Computed values

When BaZn2P2 (I4/mmm) is calculated with AM05, the theoretical bandgap energy is 0.00 eV. When a sheet of rhombohedral chromium(III) chloride (1-layer-thick film) is calculated with rVV10, the cleavage energy is 0.26 J m⁻². We ran DFT (PBE) on ZnMg₃Te₄ (P4̄3m) and found that its orientationally averaged effective hole mass (harmonic average) is 0.347 mₑ, its maximum zone-centre phonon frequency ω_max of the modelled cell is 265.1 1/cm and its mixing energy relative to ZnTe and MgTe in the F4̄3m structure is 11.23 meV/atom. We ran DFT-LDA on ε-tantalum nitride (P6̄2m) (remark: doubtful: it includes the strain energy of another functional's geometry) and found that its formation energy per atom is -1.55 eV/atom. In the lab, TaN (hexagonal) shows a formation enthalpy of -251 kJ/mol (298 K). We ran DFT (PBE) on insizwaite (platinum dibismuthide) and found that its mean atomic volume is 26.5 A^3/atom. Measurements on it find a volume of 25.09 Å³/atom (diffraction). We ran DFT (PBE) on gallium antimonide (GaSb) (Pa3̄) and found that its mean atomic volume is 27.4 A^3/atom. We ran DFT (PBEsol) on the (11-20) surface of TaMoCN (P-6m2) (7.2 Å film) and found that its work function is 3.77 eV. When Mn substituting for Li in LiMg3Ag4 (Im-3m) (1 in 4) is calculated with SevenNet-0 (machine-learned potential), the substitutional energy is 1.03 eV. We ran DFT (PBEsol) on Ge substituting for B (site 3 of 5) in B5AlSb6 (P3m1) (1 in 20) (remark: doubtful) and found that its DOS within ~0.4 eV of EF is 0.140 states/eV per atom. We ran DFT (PBE) on a (010) film of WZrSi2 (about 10 Å thick (on the ordered crystal's own axes), with Ta for the outermost Zr) and found that its ⟨dNN⟩ is 2.496 Å, its geometric thickness (center to center of the outermost atoms) is 8.866 Å and its dNN between a substituted site and the rest of the film is 2.413 Å. We ran DFT (PBEsol) on Sn₂SiGeO₈ (Immm) and found that its orientationally averaged effective hole mass (harmonic average) is 1.387 mₑ. When a (110) film of titanium monosilicide (TiSi) (t ≈ 7 Å, outermost Si atoms replaced with Ge) is calculated with DFT (PBE), the ⟨dNN⟩ is 2.519 Å, the geometric thickness (center to center of the outermost atoms) is 6.144 Å and the dNN between a substituted site and the rest of the film is 2.620 Å. When NbTa₃AsP₃ (Cm) is calculated with PET-OMat-S (machine-learned potential), the VRH shear modulus G is 107.0 GPa, the Hill-averaged Young's modulus is 271.4 GPa, the maximum zone-centre phonon frequency ω_max of the modelled cell is 395.0 1/cm, the mixing energy relative to Nb₄AsP₃ and Ta₄AsP₃ in the Cm structure is 1.425 meV/atom, the VRH Poisson's ratio is 0.269 and the longitudinal sound velocity vl (polycrystalline) is 5.762 km s⁻¹. When the (0001) surface of trigonal Te (P3121) (11.9 Å film) is calculated with PET-OMat-S (machine-learned potential), the specific surface energy is 0.33 J m⁻². We ran DFT-LDA on Al₄GaP₄As (Cm) and found that its theoretical bandgap energy is 1.37 eV. When Al₂CaGe₂ (P3̄m1) is calculated with DFT (PBE), the lattice parameter along the a axis is 4.207 Å, the length of lattice vector c is 7.152 Å, the theoretical density is 3.625 g/cm3, the ⟨dNN⟩ is 2.658 Å and the min. internuclear distance is 2.559 Å. Experimentally, it has a = 4.175, c = 7.173 Å (powder, X-ray diffraction). We ran PET-OMat-S+D3(BJ) (machine-learned potential) on BiSbSTe₂ (R3m) (remark: without LO-TO splitting) and found that its ω_max(Γ) is 209 1/cm. We ran DFT-LDA on a (010)-oriented surface of NiPtRu₂ (Cm) (6.6 Å thick layer) and found that its DOS within ~0.2 eV of EF is 1.686 states/eV per atom. We ran PET-OMat-S (machine-learned potential) on the (11-20) surface of Tl2VCS (P-6m2) (3.4 Å film) and found that its specific surface energy is 0.49 J m⁻². We ran PET-MAD-S 1.6+D3(BJ) (machine-learned potential) on Ga₂TeSe (P3̄m1) and found that its mean atomic volume is 27.3 A^3/atom. When a sheet of tantalum diselenide (TaSe₂) (P6₃/mmc) (1-layer-thick film) is calculated with PBE+D3(BJ), the formation energy per atom is -0.69 eV/atom. When As at the O position in CaSrO₂ (R3̄m) (1 in every 14 substituted) is calculated with SevenNet-l3i5 (machine-learned potential), the substitutional energy is 6.26 eV. When PtIrO₄ (Cmmm) is calculated with DFT (PBE) (remark: without LO-TO splitting), the ω_max(Γ) is 721 1/cm. When a (100) film of Al5P3As2 (about 8 Å thick ({110} on the underlying cubic axes), with Sb for the outermost As) is calculated with HSE06 hybrid DFT, the IP is 5.90 eV.